Simulation summary

According to r²SCAN+D3(BJ), Ca2Ga3Zn [Cm, #8] has a volume of 20 Å³/atom. At the DFT (PBEsol) level, Na2Hf3ZrN6 [Cm, #8] (remark: doubtful) shows a mean electron mass of 0.63 m_e. At the MACE-MPA-0+D3(BJ) (machine-learned potential) level, Sc2SSeH2 [P-3m1] shows an elastic constant C44 of 68.25 GPa, a Poisson's ratio (Hill average) of 0.233, a longitudinal speed of sound in a polycrystal of 6.856 km/s, a transverse speed of sound in a polycrystal of 4.045 km/s and an elastic Debye temperature of 564.5 K. According to DFT (PBEsol), ordered Ga0.5Al0.5Sb [Pmc2_1, #26] has a bulk modulus of 53 GPa. According to PET-OMat-S (machine-learned potential), Cr4PdGaS8 [F-43m, #216] has a lowest optical phonon at the zone centre (negative if imaginary) of -69.04 cm⁻¹. At the HSE06+D3(BJ) level, BTe [R-3m, #166] shows a calculated band gap of 2.1 eV. At the PET-OMAD-S (machine-learned potential) level, Ti3Ta2NbC6 [P-3m1] shows a bulk modulus of 257 GPa. According to SevenNet-0 (machine-learned potential), K4SiGeSb4 [I222, #23] has an energy of formation of -0.3 eV/atom. At the r2SCAN meta-GGA level, Li3SbSeS3 [Cm, #8] shows a highest zone-centre vibration of the computed cell of 382.2 cm⁻¹ and an energy of mixing from Li3SbS4 and Li3SbSe4 in the I-42m structure of 1.733 meV/atom. According to DFT (PBEsol), HgPb2Cl4 [C2/m, #12] has a volume of 34 Å³/atom. At the DFT (PBEsol) level, Ag2CdSiS4 [Pmn2_1, #31] shows a calculated smallest direct gap of 1.030 eV. When it is measured, the band gap is 2.56 eV (powder, diffuse reflectance). At the vdW-DF3-opt2 level, RbLiAg2Te2 [P-3m1] shows a calculated band gap of 0.6 eV. At the r2SCAN meta-GGA level, ordered Ga0.4Al0.6N [I4/mmm, #139] shows a lattice constant a of 2.910 Å, a lattice constant c of 20.60 Å, a density of 5.529 g/cm³, a mean distance to the nearest neighbour of 2.036 Å, a shortest distance from N to its first shell of neighbours of 2.002 Å and a longest distance from N to its first shell of neighbours of 2.081 Å. At the HSE06 hybrid DFT level, Cd2Pb2SeS3 [C2] shows an energy of formation of -0.6 eV/atom. At the TM level, Hf2Pt2ZnHg [C2/m, #12] (+1.6% biaxial strain in the (001) plane) shows a calculated band gap of 0.0 eV. At the HSE06+D3 level, Bi4Sb2S3 [P-3m1, #164] (+0.75% biaxial strain in the (0001) plane) shows a lowest optical phonon at the zone centre (negative if imaginary) of -64.86 cm⁻¹. At the r²SCAN+rVV10 level, Fr2Mn2Br5Cl [Amm2, #38] (remark: not the ground state) shows a largest spin moment on one atom of 4.534 μB and an energy of mixing from FrMnCl3 and FrMnBr3 in the P63/mmc structure of 2.248 meV/atom. According to PET-OMAD-S (machine-learned potential), GeSi7 [P3m1] has a volume of 20 Å³/atom. According to HSE06 hybrid DFT, ordered AlAs0.4Sb0.6 [R-3m, #166] (-3% biaxial strain in the (11-20) plane, other dimensions held) has a calculated band gap of 0.0 eV. According to DFT (PBEsol), MnCoPtNi [Pmmm, #47] (+0.75% biaxial strain in the (001) plane) has a lowest optical phonon at the zone centre (negative if imaginary) of 157.8 cm⁻¹. According to r²SCAN-L, MoPt2-type VNi2 has a density of states within about 0.2 eV of the Fermi level of 0.867 states/eV per atom and a mean Fermi velocity of 3.453 10⁵ m/s. According to r2SCAN meta-GGA, Cu2Ag3 [Immm, #71] (on the lattice of Au2Ag3) has a density of states within about 0.2 eV of the Fermi level of 0.284 states/eV per atom. According to HSE06 hybrid DFT, BeCd2ZnS4 [R3m, #160] (+1.2% uniaxial strain along [11-20]) has a calculated band gap of 2.6 eV. According to MS-B86bl, Cs2ZnCl5 [P4/mmm, #123] has a density of states within about 0.4 eV of the Fermi level of 1.497 states/eV per atom. At the B1WC level, HfGeO4 (hafnium germanate) [I4_1/amd, #141] shows a calculated band gap of 5.9 eV. At the vdW-DF-C09 level, Cu5InTe [P4/mmm] shows a density of states within about 0.2 eV of the Fermi level of 0.291 states/eV per atom. At the DFT (PBEsol) level, CsKCdO2 [C2/m, #12] shows a calculated smallest direct gap of 0.875 eV. According to DFT (PBEsol), InGa2AlSb4 [I-4, #82] (+3% uniaxial strain along [110]) has a lowest optical phonon at the zone centre (negative if imaginary) of 48.89 cm⁻¹. According to r2SCAN meta-GGA, CoFePt2 [I-4m2, #119] (remark: not the ground state) has a net moment of 0.3 μB/atom. At the r2SCAN meta-GGA level, ZrTi3Si4 [Cm] shows a density of 4.633 g/cm³, a mean distance to the nearest neighbour of 2.493 Å, a lattice constant a of 7.182 Å, a lattice constant b of 7.281 Å, a lattice constant c of 5.088 Å and a β of the conventional cell of 110.7 °. According to MACE-MPA-0 (machine-learned potential), GaAlNP [Pmn2_1, #31] has an elastic Debye temperature of 449.1 K. At the r²SCAN+D3(BJ)-ATM level, CaBiO3 [R3, #146] shows a mean electronic relative permittivity of 4.716, a long-wavelength refractive index (mean over directions) of 2.172 and a birefringence (extraordinary less ordinary index) of 0.009.